K4Ge(P2S6)2 in C2/c / revPBE (remark: it relaxed far from the starting structure) / lattice constant a: 14.119 Å / lattice constant b: 8.484 Å / lattice constant c: 25.197 Å / cell angle β: 106.47 degrees
LiGdF$_{4}$ in I4$_{1}$/a / B3LYP / spin moment of Gd: 6.87 μB
Ba$_{3}$Cr$_{2}$O$_{8}$ in R-3m / PBE / spin moment of Cr: 0.72 μB
spinel LiTi$_{2}$O$_{4}$ in Fd-3m / rVV10 / net magnetic moment: 0.0 μB per atom
chalcopyrite AgFeSe2 in I-42d / revPBE+D3 / spin moment of Fe: 2.99 μB
tetragonal ZrO$_{2}$ / revPBE / volume: 12 Å³ per atom [measured: volume = 11.16 Å³/atom (diffraction)]
Co$_{2}$VGa in Fm-3m / PBEsol / volume: 11 Å³ per atom [measured: volume = 12.08 Å³/atom (diffraction)]
wurtzite AlN, on the r2SCAN structure / r2SCAN with independent particles and HSE06's gap, at 589 nm / refractive index: 2.03 / birefringence: 0.0404 [measured: refractive index = 2.1]
gray As in R-3m / LAK (remark: it relaxed far from the starting structure) / bulk modulus: 22 GPa [measured: bulk modulus = 59 GPa]
fluorite CdF$_{2}$ / PBEsol / highest phonon at Γ with LO-TO splitting: 373 cm⁻¹ / LO phonon at Γ: 373 cm⁻¹ [measured: zone-centre LO phonon = 380 cm⁻¹ (fluorite, 298 K)]
CdCl2-type NiI$_{2}$ in R-3m / rev-vdW-DF2 / volume: 28 Å³ per atom
rock-salt SrTe / r2SCAN0 / theoretical band gap: 3.4 eV [measured: smallest direct gap = 3.6 eV (optical spectroscopy)]
NiTa2O6 in P42/mnm / HSE06+D3 (remark: D3 may have made this false) / theoretical band gap: 4.5 eV
orthorhombic GdScO$_{3}$ / r2SCANh / volume: 12 Å³ per atom [measured: volume = 12.47 Å³/atom (diffraction)]
Bi$_{2}$Hg$_{3}$S$_{2}$Cl$_{8}$ in C2/m / RPBE (remark: it relaxed far from the starting structure) / theoretical least direct gap: 2.25 eV [measured: band gap = 3.26 eV (optical measurement)]
BaMn$_{2}$P$_{2}$ in I4/mmm / MS2 / longitudinal speed of sound: 4.62 km/s / transverse speed of sound: 2.76 km/s / Debye temperature: 330 K [measured: Debye temperature = 348 K (ThCr2Si2-type tetragonal, single crystal, calorimetric, low-temperature heat capacity)]
K3B6O10Br in R3m, on the r2SCAN structure / CAM-B3LYP / theoretical least direct gap: 9.58 eV
calcite-type VBO$_{3}$ in R-3c / AM05 / spin moment of V: 1.56 μB
NdB$_{6}$ in Pm-3m / r2SCAN0 / volume: 10 Å³ per atom [measured: volume = 10.05 Å³/atom (diffraction)]
C15 ScIr$_{2}$ in Fd-3m / HSEsol / lattice constant a: 7.291 Å [measured: a = 7.346 Å (C15 Cu2Mg type)]
Ta$_{4}$AlC$_{3}$ in P6$_{3}$/mmc / r2SCAN (remark: without LO-TO splitting) / highest zone-center phonon frequency: 714 cm⁻¹ [measured: highest zone-centre phonon = 685 cm⁻¹ (α, highest Raman-active mode, E1g, Raman spectroscopy)]
ErSi in Cmcm / rVV10 / formation energy: -0.7 eV per atom
Li$_{2}$CdGeS$_{4}$ in Pmn2$_{1}$ / rev-vdW-DF2 / formation energy: -0.9 eV per atom
CsGeB3O7 in Pna21 / r2SCAN / formation energy: -2.4 eV per atom